Within optB88-vdW, HgSiSb₂ in R3m, rhombohedral is found to have a calculated band gap of 0.00 eV. LiCs₂SbBr₆ in Amm2, orthorhombic (+0.75% [001]/[100] shear strain) was studied in DFT-HSE06, where its calculated band gap equals 0.93 eV. BiPbSbTe₄ in I4̄m2, tetragonal was studied in DFT-PBEsol, where its volume equals 34.6 Å³ per atom. Within PET-OMat-S (machine-learned potential), Mn2Fe2PdNi3 in P4mm (-1.5% uniaxial strain along [001]) is found to have a volume of 12.4 Å³ per atom. VH in Fm3̄m, cubic (constrained to the CoH lattice) was studied in DFT-PBEsol, where its density of states within about 0.2 eV of the Fermi level equals 0.665 states/eV per atom and its mean Fermi velocity equals 3.793 10⁵ m/s. Nb₃Se₄ in P6₃/m, hexagonal (constrained to the Nb₃Te₄ lattice) was studied in DFT-PBEsol, where its elastic constant C33 equals 88.66 GPa, its elastic constant C44 equals 38.21 GPa, its Poisson's ratio (Hill average) equals 0.141, its longitudinal speed of sound in a polycrystal equals 3.171 km/s, its transverse speed of sound in a polycrystal equals 2.050 km/s and its elastic Debye temperature equals 228.2 K. Within DFT-r2SCAN, Hg in P6/mmm, hexagonal (-0.8% uniaxial strain parallel to [0001]) is found to have a lattice constant a of 5.457 Å, a lattice constant c of 3.177 Å, a density of 12.20 g/cm³, a mean distance to the nearest neighbour of 3.160 Å, a shortest distance from Hg to its first shell of neighbours of 3.151 Å and a longest distance from Hg to its first shell of neighbours of 3.529 Å. Experimentally, unstrained Hg (solid, R-3m) has a density of 14.19 g/cm³ (solid, below melting point). trigonal Te in P3121 (+2.25% uniaxial strain along [1-100]) was studied in PBE+D3, where its lowest optical phonon at the zone centre (negative if imaginary) equals 78.27 cm⁻¹. Within DFT (LDA), Be2NiCo in Fm-3m (remark: doubtful: it includes the strain energy of another functional's geometry) is found to have an energy of formation of -0.45 eV per atom. Within DFT-PBEsol, Al₃Ga₂As₃Sb₂ in R3m, rhombohedral (under biaxial strain of +3% in the (112̄0) plane, other dimensions fixed) is found to have an energy relative to the unstrained cell of 19.04 meV/atom and a mean in-plane stress, positive in tension of 3.867 GPa. Within DFT-PBE, Mn in Fm-3m is found to have an elastic constant C44 of 173.0 GPa, a Poisson's ratio (Hill average) of 0.305, a longitudinal speed of sound in a polycrystal of 7.283 km/s, a transverse speed of sound in a polycrystal of 3.858 km/s and an elastic Debye temperature of 583.1 K. As measured, Mn (A12, I-43m) has a transverse speed of sound of 3280 m/s. As measured, Mn (I-43m) has a Poisson's ratio of 0.24 (polycrystal, derived from measured elastic moduli). As measured, Mn (cubic (complex), I-43m) has a Debye temperature of 410 K (calorimetric). As measured, Mn (α, I-43m) has a longitudinal speed of sound of 5560 m/s (293 K). InScYN₃ in P3m1, trigonal (+1.6% (101̄0) biaxial strain) was studied in DFT-PBEsol, where its lattice constant c equals 8.077 Å, its density equals 6.214 g/cm³, its mean distance to the nearest neighbour equals 2.295 Å, its shortest distance from In to its first shell of neighbours equals 2.306 Å, its longest distance from In to its first shell of neighbours equals 2.404 Å and its strain normal to the (10-10) plane equals -0.955 %. TiO₂ in Fd3̄m, cubic (-1.5% (110) biaxial strain) was studied in GFN1-xTB (tight binding), where its energy relative to the unstrained cell equals 2.689 meV/atom and its mean in-plane stress, positive in tension equals -1.348 GPa. Within HSE06@PBE, GaLiCs₂H₄F₂ in C2/m, monoclinic (+1% uniaxial strain parallel to [001]) is found to have a calculated band gap of 3.53 eV. Within PET-OMat-S (machine-learned potential), SnGe in P63mc (+0.8% uniaxial strain along [11-20]) (remark: without LO-TO splitting) is found to have a top optical phonon of 220 cm⁻¹. Ni₃Pd₂Co in C2, monoclinic (-1% uniaxial strain parallel to [001]) was studied in EAM (force field), where its volume equals 12.5 Å³ per atom. Within PET-OMat-S (machine-learned potential), BiCu₂S₃ in P2₁/c, monoclinic (remark: without LO-TO splitting) is found to have a top optical phonon of 405 cm⁻¹. Within DFT-r2SCAN, a 2D form of GeBiSbTe₄ is found to have a calculated smallest direct gap of 0.706 eV. MoWN₂ in Pmm2, orthorhombic was studied in DFT-PBEsol, where its volume equals 10.0 Å³ per atom. Ta₃MnLi₂O₈ in R3m, rhombohedral was studied in MACE-MPA-0 (machine-learned potential), where its volume equals 12.0 Å³ per atom. Within EAM (force field), Al₄W₉Ti₃ in C2, monoclinic (remark: without LO-TO splitting) is found to have a top optical phonon of 377 cm⁻¹. Pd₆FeMn in Fm3̄m, cubic (constrained to the MnFeNi₆ lattice) was studied in AM05, where its net moment equals 0.98 μB per atom. Within DFT-PBEsol, BiTe in Fm3̄m, cubic is found to have an energy of formation of -0.07 eV per atom. As measured, BiTe (P-3m1) has a formation enthalpy of -34 kJ/mol (298 K, EMF of concentration cells). Within WC, K2ClBr in R-3m (on the lattice of Tl2ClBr) is found to have a calculated smallest direct gap of 4.674 eV. Within DFT-PBE, Fe₃Li₂TeO₈ in P6₃mc, hexagonal is found to have a lattice constant a of 5.956 Å, a lattice constant c of 9.884 Å, a density of 4.780 g/cm³, a mean distance to the nearest neighbour of 1.965 Å, a shortest distance from Fe to its first shell of neighbours of 1.958 Å and a longest distance from Fe to its first shell of neighbours of 2.124 Å. Within r²SCAN+D3(BJ), In₃P₂Sb in P3m1, trigonal is found to have an energy of formation of -0.25 eV per atom. Al₁₀WNb in P312, trigonal (-0.75% (0001) biaxial strain) was studied in DFT-PBE, where its lattice constant a equals 4.919 Å, its lattice constant c equals 9.010 Å, its density equals 4.806 g/cm³, its mean distance to the nearest neighbour equals 2.774 Å, its shortest distance from Nb to its first shell of neighbours equals 2.806 Å and its longest distance from Nb to its first shell of neighbours equals 2.840 Å. Zr₂Co₄Si₅ in Ibam, orthorhombic was studied in DFT-PBE, where its largest spin moment on one atom equals 0.000 μB. Within SevenNet-0 (machine-learned potential), Pd₂NdSi₂ in I4/mmm, tetragonal (+2.4% (001) biaxial strain) is found to have an energy relative to the unstrained cell of 8.046 meV/atom and a mean in-plane stress, positive in tension of 2.900 GPa. InGaZnO4 in R3m (+2% uniaxial strain along [11-20], other dimensions held) was studied in AM05, where its mean electron mass equals 0.18 electron masses. In the lab, unstrained InGaZnO4 (amorphous) shows an electron mass of 0.34 m_e. Bi2Pd in I4/mmm (-1.2% uniaxial strain along [110]) was studied in DFT (LDA) (remark: without LO-TO splitting), where its top optical phonon equals 112 cm⁻¹. Within DFT-PBEsol, In₂AlP₂As in I4̄m2, tetragonal is found to have an energy of formation of -0.30 eV per atom.